DFT results

Task: estimate the r²SCAN result for CaMgAu2Al (I-4m2).
Answer: resistivity at 300 K 14.3 μΩ cm

Task: estimate the PET-MAD-S 1.6 (machine-learned potential) result for Mo2Si (I4/mcm).
Answer: volume 14.3 Å³ per atom

Q: What does PET-OMAD-S+D3(BJ) (machine-learned potential) give for Zn2Hg3Te5 (I-4m2)?
A: The lowest optical phonon at the zone centre (negative if imaginary) is 10.81 cm⁻¹.

Q: What does PBEsol give for CaLa2Se4 (Fd-3m) (lattice fixed to that of SrLa2Se4)?
A: The lowest optical phonon at the zone centre (negative if imaginary) is 34.51 cm⁻¹, the mean electronic relative permittivity is 5.497, the long-wavelength refractive index (mean over directions) is 2.345 and the birefringence (extraordinary less ordinary index) is 0.000.

Q: What does r2SCAN+D3(BJ) give for 2H-tungsten disulfide (P63/mmc) (uniaxial strain ∥ [1-100]: -3%) (remark: without LO-TO splitting)?
A: The top optical phonon is 449 cm⁻¹.
Experimentally, WS2 (P63/mmc) has a highest zone-centre phonon of 438 cm⁻¹ (at 300 K, by infrared reflectance, on a pressed pellet).

Task: estimate the r2SCAN+D3(BJ) result for RbNa2H3 (Immm).
Answer: volume 17.8 Å³ per atom

Q: What does r²SCAN give for Au5Zn (P2/m)?
A: The volume is 17.0 Å³ per atom.

Task: estimate the DD-RSH-CAM+SOC result for BeZn3Te4 (P-4m2) (+2.4% biaxial strain in the (100) plane, other dimensions held).
Answer: calculated smallest direct gap 2.377 eV